Calculated properties

At the EAM (force field) level, Al2Pt3Co3 [Fmmm] (remark: doubtful: it relaxed to a cell whose proportions differ from the given one's by over 8%) shows a minimum optical phonon frequency ω_min at the Γ point (imaginary modes negative) of 67.96 cm-1.
At the DFT (LDA) level, Mg2GeSiO6 [R3] shows an average volume per atom of 9.1 Å3/atom.
According to DFT-PBEsol, SnSi3 [R3m] (-0.75% isotropic strain within the (0001) plane) has an out-of-plane strain normal to (0001) of 0.359 %.
According to DFT-PBE, a nanosheet of Ga4TeSeS2 (remark: doubtful) has an EA of 3.95 eV.
According to DFT-PBE, tetragonal diiron arsenide has an average volume per atom of 13.0 Å3/atom. In experiments on it, the volume is 13.10 Å³/atom (diffraction).
At the DFT (LDA) level, Li3BiTe3 [R3c] shows a m_e* of 0.36 m_e.
According to RPBE, Ni2GeSi [Pmn21] (uniaxial [100] strain of -2.4%) has a N(E) within ~0.2 eV of E_F of 0.329 states/eV per atom.
According to DFT-PBE, AlGaLu2O6 [Cm] (remark: doubtful: it includes the strain energy of another functional's geometry) has an E_f of -2.87 eV atom⁻¹.
According to DFT-PBEsol, Pb3SSeTe [P3m1] (remark: doubtful) has a hole effective mass m_h* harmonically averaged over directions of 0.106 m_e.
According to MACE-MPA-0 (machine-learned potential), TiIr2HfO8 [Pm] (under 8 GPa) has an average volume per atom of 11.0 Å3/atom.
At the PBE+D3(BJ) level, Ga3P2As [Imm2] (remark: doubtful) shows a m_e* of 0.09 m_e.
At the DFT-PBE level, L12 SnPt3 [Pm-3m] (under 8 GPa) shows a N(E) within ~0.2 eV of E_F of 0.292 states/eV per atom, a mean Fermi velocity ⟨v_F⟩ of 3.114 10⁵ m/s, a Drude ħω_p (rms average over x, y and z) of 2.352 eV and a directionally averaged resistivity–mean free path product of 30.60 10⁻¹⁶ Ω m².